Calculated properties

CsMgNaSe2 [I-4m2] was studied in PBEsol, where its cell volume per atom equals 30 Å3/atom.
C4Nb2VW [Cm] was studied in PET-OMat-S (machine-learned potential), where its cell volume per atom equals 11 Å3/atom.
BaO2Zn [Cmcm] was studied in PBEsol+D3, where its cell volume per atom equals 15 Å3/atom. Measurements on BaO2Zn (P3121) find a volume of 17.00 Å³/atom (diffraction).
Within GFN1-xTB (tight binding), Al3As2GaPSb [Pm] (ε_biax = -0.5% in the (001) plane) is found to have a cell volume per atom of 23 Å3/atom.
Within r²SCAN+SOC, NW3 [P6_322] is found to have a cell volume per atom of 13 Å3/atom.
Sn5GeSi3C [Cm] (-4.5% biaxial strain in the (001) plane) was studied in PBEsol, where its cell volume per atom equals 23 Å3/atom.
Within PBEsol, KSSeTl [Ima2] (+2.25% axial strain in the [010] direction) is found to have a cell volume per atom of 27 Å3/atom.
Within r²SCAN, RaP2O6 [P-31m] is found to have a cell volume per atom of 12 Å3/atom.
Within r²SCAN, Ti2WZr [P4/mmm] is found to have a cell volume per atom of 18 Å3/atom.
Within PET-MAD-S 1.6 (machine-learned potential), AlAsGa5N5 [P3m1] is found to have a cell volume per atom of 13 Å3/atom.
La2CuAl7 [P4mm] was studied in r²SCAN, where its cell volume per atom equals 20 Å3/atom.
ScIr2Ga [Fm-3m] was studied in SCAN+rVV10, where its cell volume per atom equals 15 Å3/atom.
Within r²SCAN, N2TeZr2 [P6_3/mmc] (ε_biax = -2% in the (0001) plane) is found to have a cell volume per atom of 16 Å3/atom.
PdTiZr [P4/nmm] (ε_biax = +1.6% in the (001) plane) was studied in optPBE-vdW, where its cell volume per atom equals 18 Å3/atom.
Within HSE06, AuBaTe3Y [Cmcm] is found to have a cell volume per atom of 32 Å3/atom.
Within r²SCAN+D3(BJ), S3TeVZr [P3m1] is found to have a cell volume per atom of 23 Å3/atom.
Be2LiNaP2 [P-3m1] was studied in MACE-MPA-0 (machine-learned potential), where its cell volume per atom equals 16 Å3/atom.
BaFNSr [R3m] was studied in LDA, where its cell volume per atom equals 19 Å3/atom.
Ge3MgO4 [I4mm] was studied in optB88-vdW, where its cell volume per atom equals 15 Å3/atom.
AlB2P4Sb [Pm] was studied in r²SCAN, where its cell volume per atom equals 17 Å3/atom.
AlN2Sc [C2/m] was studied in r²SCAN, where its cell volume per atom equals 10 Å3/atom.
Within PBEsol, In2AlGaP3As [Cm] is found to have a cell volume per atom of 23 Å3/atom.
Within OFR2, HfMo3Nb [R3m] is found to have a cell volume per atom of 17 Å3/atom.
Bi2O2Se [I4/mmm] was studied in PBEsol, where its cell volume per atom equals 18 Å3/atom. Experiment gives it a volume of 18.49 Å³/atom (diffraction).
AgInSe3Zn [Cm] was studied in PBEsol (remark: doubtful: it relaxed to a cell whose proportions differ from the given one's by over 8%), where its cell volume per atom equals 26 Å3/atom.
Within WC, Al2As3Ga [C222_1] is found to have a cell volume per atom of 23 Å3/atom.
Within HSE12s, NiPt2Zn [Cmmm] (remark: doubtful: the cell isn't fully relaxed) is found to have a cell volume per atom of 14 Å3/atom.
Al2Mn [P4/mmm] was studied in PBEsol, where its cell volume per atom equals 16 Å3/atom.
Within PET-OMAD-S+D3(BJ) (machine-learned potential), STeZn2 [R3m] (ε_biax = +2% in the (10-10) plane) is found to have a cell volume per atom of 23 Å3/atom.
η-Hf3N2 [R-3m] was studied in r²SCAN, where its cell volume per atom equals 14 Å3/atom.
Co2Ge2NbTa [P-4m2] was studied in PET-OMat-S (machine-learned potential), where its cell volume per atom equals 16 Å3/atom.
Within LAK, rock-salt NSc [Fm-3m] (ε_biax = +3% in the (110) plane) is found to have a cell volume per atom of 12 Å3/atom. In experiments on unstrained NSc (Fm-3m), the volume is 11.46 Å³/atom (diffraction).